Computed values

## hexagonal BaMgPH (space group P63mc), -2% biaxial strain in the (0001) plane
PBEsol+D3(BJ)+SOC results
remark: without LO-TO splitting
maximum zone-center phonon frequency (no LO-TO splitting): 1182 1/cm

## Ba4PtP (space group P2/m), -1% biaxial strain in the (010) plane
DFT (PBEsol) results
remark: without LO-TO splitting
maximum zone-center phonon frequency (no LO-TO splitting): 212 1/cm

## rhombohedral Ti2W3 (space group R-3m), +1% biaxial strain in the (0001) plane
DFT (PBEsol) results
remark: without LO-TO splitting
maximum zone-center phonon frequency (no LO-TO splitting): 272 1/cm

## hexagonal HfMoS2Te2 (space group P-6m2)
DFT (LDA) results
remark: without LO-TO splitting
maximum zone-center phonon frequency (no LO-TO splitting): 367 1/cm

## tetragonal SrCaIr2Si2 (space group P4mm)
PET-OMat-S (machine-learned potential) results
remark: without LO-TO splitting
maximum zone-center phonon frequency (no LO-TO splitting): 373 1/cm

## orthorhombic MgSe2 (space group Pnnm)
DFT (PBEsol) results
remark: without LO-TO splitting
maximum zone-center phonon frequency (no LO-TO splitting): 273 1/cm

## rhombohedral Mg2AsH (space group R-3m)
DFT (PBEsol) results
remark: without LO-TO splitting
maximum zone-center phonon frequency (no LO-TO splitting): 653 1/cm

## tetragonal Ti3Zn2Sn (space group P4/mmm), on the lattice of Ti3Zn2Ga
SevenNet-0 (machine-learned potential) results
remark: without LO-TO splitting
maximum zone-center phonon frequency (no LO-TO splitting): 274 1/cm

## tetragonal Ga2Se2Te (space group I41md), +4.5% biaxial strain in the (100) plane, other dimensions held
DFT (r2SCAN) results
remark: without LO-TO splitting
maximum zone-center phonon frequency (no LO-TO splitting): 274 1/cm

## orthorhombic Ga5PAs2Sb2 (space group Imm2)
PET-OMat-S (machine-learned potential) results
remark: without LO-TO splitting
maximum zone-center phonon frequency (no LO-TO splitting): 314 1/cm

## tetragonal Ga2SbS4 (space group I4/m), +2.4% biaxial strain in the (001) plane
DFT (PBEsol) results
remark: without LO-TO splitting
maximum zone-center phonon frequency (no LO-TO splitting): 383 1/cm

## InVO4-III, -0.8% uniaxial strain along [100]
DFT (PBEsol) results
remark: without LO-TO splitting
maximum zone-center phonon frequency (no LO-TO splitting): 929 1/cm
experiment: unstrained InVO4 (Cmcm): highest zone-centre phonon 918 cm⁻¹ (Raman)

## monoclinic Ba2V3O9 (space group P21)
SevenNet-0 (machine-learned potential) results
remark: without LO-TO splitting
maximum zone-center phonon frequency (no LO-TO splitting): 871 1/cm

## tetragonal BaAu2Sn2 (space group I4/mmm), +1.5% shear strain between [110] and [001]
hybrid DFT (HSE06) results
remark: without LO-TO splitting
maximum zone-center phonon frequency (no LO-TO splitting): 135 1/cm

## orthorhombic MgCd5Te6 (space group C222), +3% shear strain between [010] and [001]
DFT (r2SCAN) results
remark: without LO-TO splitting
maximum zone-center phonon frequency (no LO-TO splitting): 248 1/cm

## tetragonal TiCu2Si (space group P4/mmm)
DFT (PBEsol) results
remark: without LO-TO splitting
maximum zone-center phonon frequency (no LO-TO splitting): 394 1/cm

## rhombohedral NaZnCl3 (space group R-3), on the lattice of NaMnCl3
DFT (r2SCAN) results
remark: without LO-TO splitting
maximum zone-center phonon frequency (no LO-TO splitting): 249 1/cm

## orthorhombic InAl3PAs3 (space group Pmm2), at 4 GPa
DFT (PBEsol) results
remark: without LO-TO splitting
maximum zone-center phonon frequency (no LO-TO splitting): 430 1/cm

## monoclinic Ga2SSe2 (space group Cm)
DFT (PBEsol) results
remark: without LO-TO splitting
maximum zone-center phonon frequency (no LO-TO splitting): 325 1/cm

## Zn4Cu (space group I4/mmm), on the lattice of Pt4Cu
DFT (r2SCAN) results
remark: without LO-TO splitting
maximum zone-center phonon frequency (no LO-TO splitting): 169 1/cm

## K2CoF2Br2 (space group C2/m), +2% biaxial strain in the (001) plane
DFT (r2SCAN) results
remark: without LO-TO splitting
maximum zone-center phonon frequency (no LO-TO splitting): 468 1/cm

## orthorhombic NbW (space group Cmmm)
PET-OMAD-S (machine-learned potential) results
remark: without LO-TO splitting
maximum zone-center phonon frequency (no LO-TO splitting): 221 1/cm

## CuPt-ordered GaAlAs2, at 1 GPa
DFT (PBEsol) results
remark: without LO-TO splitting
maximum zone-center phonon frequency (no LO-TO splitting): 364 1/cm

## cubic Y2ZnIn (space group Fm-3m), +1.5% biaxial strain in the (110) plane
DFT (LDA) results
remark: without LO-TO splitting
maximum zone-center phonon frequency (no LO-TO splitting): 161 1/cm

## MoPt2Zn (space group P4/mmm)
vdW-DF-cx results
remark: without LO-TO splitting
maximum zone-center phonon frequency (no LO-TO splitting): 238 1/cm

## tetragonal SrIn2S4 (space group I422)
DFT (PBEsol) results
remark: without LO-TO splitting
maximum zone-center phonon frequency (no LO-TO splitting): 348 1/cm

## tetragonal Ga6P2As3Sb (space group P-4m2)
GFN1-xTB (tight binding) results
remark: without LO-TO splitting
maximum zone-center phonon frequency (no LO-TO splitting): 320 1/cm

## hexagonal Ca3PtAl3Sn2 (space group P-62m)
DFT (PBEsol) results
remark: without LO-TO splitting
maximum zone-center phonon frequency (no LO-TO splitting): 325 1/cm

## rhombohedral YNiZn4 (space group R3m), on the lattice of YPdZn4
DFT (r2SCAN) results
remark: without LO-TO splitting
maximum zone-center phonon frequency (no LO-TO splitting): 247 1/cm

## Ru2Pt3 (space group R-3m)
PET-OMat-S (machine-learned potential) results
remark: without LO-TO splitting
maximum zone-center phonon frequency (no LO-TO splitting): 247 1/cm

## hexagonal BaS (space group P63/mmc)
DFT (PBEsol) results
remark: without LO-TO splitting
maximum zone-center phonon frequency (no LO-TO splitting): 250 1/cm
experiment: BaS (Fm-3m): highest zone-centre phonon 150 cm⁻¹ (infrared reflection TO mode)

## monoclinic Li2Ba2ZrS5 (space group C2/m), -1% biaxial strain in the (001) plane
DFT (r2SCAN) results
remark: without LO-TO splitting
maximum zone-center phonon frequency (no LO-TO splitting): 462 1/cm